Calculated properties

r²SCAN gives WSiC<sub>2</sub> (R3m) (remark: doubtful: it includes the strain energy of another functional's geometry) a formation energy of 0.26 eV/atom. PET-OMAD-S (machine-learned potential) predicts that a neutral Ge-on-Si antisite (site 2 of 4) in SnSi4C3Ge2 (Cm) (30-atom cell, from the pure elements) has an energy of formation of 0.21 eV. PBE predicts that Ni<sub>3</sub>Au<sub>2</sub>(10-11) (R-3m) (film 9.4 angstroms in thickness) (remark: doubtful: it includes the strain energy of another functional's geometry) has a surface formation energy of 1.43 J m⁻². r²SCAN predicts that SnPbSTe(11-20) (R3m) (film 4.4 angstroms in thickness) has a surface formation energy of 0.15 J m⁻². MACE-MPA-0 (machine-learned potential) gives the (010) surface of TiVO4 (Cmmm) (6.5 Å film) a surface formation energy of 0.32 J m⁻². MACE-MPA-0 (machine-learned potential) gives the (010) surface of TaW2Mo3 (Cmm2) (4.5 Å film) a surface formation energy of 2.75 J m⁻². MACE-MPA-0 (machine-learned potential) predicts that Zn2SiO4 (Pbam) has a formation energy of -2.00 eV/atom. In the lab, Zn2SiO4 (trigonal, R-3) shows a formation enthalpy of -1642 kJ/mol. PET-OMat-S (machine-learned potential) predicts that NbW<sub>3</sub> (Cmmm) has a lowest optical phonon frequency at Γ (imaginary shown as negative) of 93.13 1/cm. MACE-MPA-0 (machine-learned potential) gives PbCrO<sub>4</sub> (Cmmm) a compression modulus of 145 GPa. As measured, PbCrO4 (P21/c) has a bulk modulus of 57 GPa (powder, 295 K, X-ray diffraction in a diamond cell). PBE predicts that Co<sub>3</sub>Ge<sub>2</sub>(11-20) (P-6m2) (film 3.9 angstroms in thickness) has a DOS near E<sub>F</sub> (about ±0.2 eV) of 1.232 states/eV per atom, a spin polarisation near the Fermi level of -44.35 % and a largest atomic spin magnetic moment of 1.072 Bohr magnetons. HSE06@PBE predicts that a neutral missing Hf atom (next to 6 S) in HfZrS<sub>3</sub>Se (P3m1) (36 atoms/cell) has a theoretical largest gap near E<sub>F</sub> of 1.217 eV and a theoretical occupied-unoccupied gap of 1.217 eV. HSE06 predicts that a sheet of GeSb<sub>2</sub>STe<sub>3</sub> (R3m) (layer number N = 1) has a theoretical lowest direct bandgap of 0.476 eV. revTPSS predicts that the (010) surface of YTaO4 (P21/c) (4.9 Å film) has a valence band maximum below the vacuum level of 7.63 eV. PBE predicts that a sheet of Bi2Sb2Te3Se3 has an E<sub>mix</sub> (reference: BiSbTe<sub>3</sub> and BiSbSe<sub>3</sub> sheets of the same type) of 14.61 meV per atom. PBE gives TiGeO<sub>4</sub> (I4<sub>1</sub>md) a formation energy of -2.29 eV/atom. PBE+D3(BJ) predicts that a sheet of PbSiCS (R3m) (2-layer-thick film) has a cleavage energy of 0.24 J m⁻². PBE+D3(BJ) gives willemite-II Si<sub>3</sub>N<sub>4</sub> (I-43d) a theoretical largest gap near E<sub>F</sub> of 4.049 eV and a theoretical occupied-unoccupied gap of 4.049 eV. Experiment gives Si3N4 (amorphous) a band gap of 5.0 eV (approximate value). PBEsol predicts that a neutral missing N atom (site 3 of 4) in HfTi<sub>5</sub>N<sub>6</sub> (P2/m) (24 atoms/cell) has a DOS near E<sub>F</sub> (about ±0.4 eV) of 0.402 states/eV per atom. PBEsol predicts that the (100) surface of Si3C2Ge (C2) (5.0 Å film) has a mean nearest-neighbour distance of 1.949 Å, a distance between the top and bottom atomic planes of the slab of 4.769 Å and a shortest interatomic distance of 1.667 Å. PBEsol gives a (111) film of Fe<sub>3</sub>Pt (≈9 Å thick, Fe → Os substitution at the outermost Fe sites) a DOS near E<sub>F</sub> (about ±0.2 eV) of 1.083 states/eV per atom, a spin polarisation near the Fermi level of 8.33 % and a largest atomic spin magnetic moment of 2.418 Bohr magnetons. PET-OMat-S (machine-learned potential) predicts that CoSnO<sub>3</sub> (R3c) (remark: not the ground state) has a mean atomic volume of 11.7 Å^3/atom. BLYP predicts that a neutral missing Ta atom in theta-TaN (P-6m2) (supercell of 36 atoms, under tantalum-rich conditions) (remark: doubtful: it includes the strain energy of another functional's geometry) has an energy of formation of 2.24 eV. PBE gives CoPdGeSi(001) (P2<sub>1</sub>) (film 4.7 angstroms in thickness) a theoretical VBM–CBM gap of 0.00 eV. PBE predicts that TiMoGe<sub>2</sub>(010) (P-6m2) (film 7.6 angstroms in thickness) has a DOS near E<sub>F</sub> (about ±0.2 eV) of 0.855 states/eV per atom. PBE gives SnSi<sub>5</sub>(11-20) (P3m1) (d<sub>slab</sub> = 8.0 Å, hydrogen termination) an EA of 3.51 eV. PBEsol predicts that RuCo<sub>4</sub> (C2/m) has a mean atomic volume of 10.9 Å^3/atom. MACE-MPA-0 (machine-learned potential) gives a neutral missing N atom in AlN (F-43m) (supercell of 54 atoms, under aluminum-rich conditions) an energy of formation of 2.39 eV. PBE predicts that ZnCd<sub>3</sub>S<sub>2</sub>Se<sub>2</sub> (Pm) has a mean separation ⟨d⟩ between zinc and its 4 closest neighbors of 2.467 Å and a mean separation ⟨d⟩ between cadmium and its 4 closest neighbors of 2.618 Å. PBEsol predicts that MgCuSe<sub>2</sub>(100) (Pmn2<sub>1</sub>) (film 8.0 angstroms in thickness) has a mean nearest-neighbour distance of 2.377 Å, a distance between the top and bottom atomic planes of the slab of 6.723 Å and a shortest interatomic distance of 2.285 Å. PBE predicts that the (010) surface of In2GaAlAs4 (Cm) (6.2 Å film) has a theoretical VBM–CBM gap of 0.38 eV. rVV10 predicts that the (100) surface of HfO2 (P42/nmc) (9.0 Å film) has a valence band maximum below the vacuum level of 5.26 eV. r2SCAN+rVV10 gives NiCoB<sub>2</sub>(001) (P2<sub>1</sub>/m) (film 16.0 angstroms in thickness) an electron work function of 4.67 eV.